First-principles data

Q: What does MACE-MPA-0 (machine-learned potential) give for CdHgPBr (space group Pmm2, no. 25) (+0.5% uniaxial strain parallel to [010])?
A: The energy relative to the unstrained cell is 0.156 meV/atom and the uniaxial stress, positive in tension is 0.324 GPa.

Task: estimate the SCAN result for Ge2SbBiTe5 (space group P3m1, no. 156) (remark: doubtful: it includes the strain energy of another functional's geometry).
Answer: formation energy -0.08 eV per atom

Q: What does r2SCAN+D3(BJ)-ATM give for Mg2CdZn2S5 (space group Imm2, no. 44)?
A: The electron effective mass is 0.24 electron masses.

Q: What does WC give for Hf2Ti3VN6 (space group Cm, no. 8)?
A: The density of states within about 0.4 eV of the Fermi level is 0.404 states/eV per atom.

Task: estimate the DFT-PBE result for TaSbO5 (space group Cmcm, no. 63).
Answer: volume 14.3 Å³ per atom

Task: estimate the DFT-HSE06 result for ordered Si0.5Ge0.5 (space group P3m1, no. 156).
Answer: calculated smallest direct gap 1.442 eV

Task: estimate the rev-vdW-DF2 result for MnPS3 (space group C2/m, no. 12) (under biaxial strain of +1% in the (001) plane).
Answer: largest spin moment on one atom 4.174 μB, energy relative to the unstrained cell 1.458 meV/atom and mean in-plane stress, positive in tension 1.274 GPa
Measurements on unstrained MnPS3 (C2/m) find an ordered moment of 4.43 μB (for Mn, by neutron diffraction).

Q: What does DFT-PBEsol give for LiRh2As (space group Fm-3m, no. 225) (pressurized to 6 GPa)?
A: The lowest optical phonon at the zone centre (negative if imaginary) is 189.2 cm⁻¹.